Ru3 W1 (space group R-3m) was studied in WC, where its calculated band gap equals 0.00 eV.
SiO2 (silica) (space group Fd-3m) was studied in GGA-PBEsol, where its calculated band gap equals 5.49 eV. In experiments on SiO2 (phase not stated), the band gap is 9.0 eV (indirect).
ZrHfO4 (space group P-4m2) was studied in GGA-PBEsol, where its calculated band gap equals 4.22 eV.
Within HSE06@PBE, beta-quartz germanium dioxide is found to have a calculated band gap of 4.83 eV. In the lab, GeO2 (rutile, P42/mnm) shows a band gap of 4.68 eV (10 K, optical absorption).
cubic LaAlO3 (space group Pm-3m) was studied in LDA+U, where its calculated band gap equals 3.48 eV. Experiment gives LaAlO3 (perovskite, R-3c) a band gap of 5.6 eV.
Within PBE0@PBE, Ag3AsSe3 (space group R3c) is found to have a calculated band gap of 2.11 eV.
Within HSE06 hybrid DFT, ScTaO4 (scandium tantalate) (space group P-4m2) (same cell size and shape as YTaO4) is found to have a calculated band gap of 4.03 eV.
Nb1 O6 Rb2 Ta1 (space group P4/mmm) (applied [110]–[001] shear of +3.6%) was studied in HSE06@PBE, where its calculated band gap equals 3.30 eV.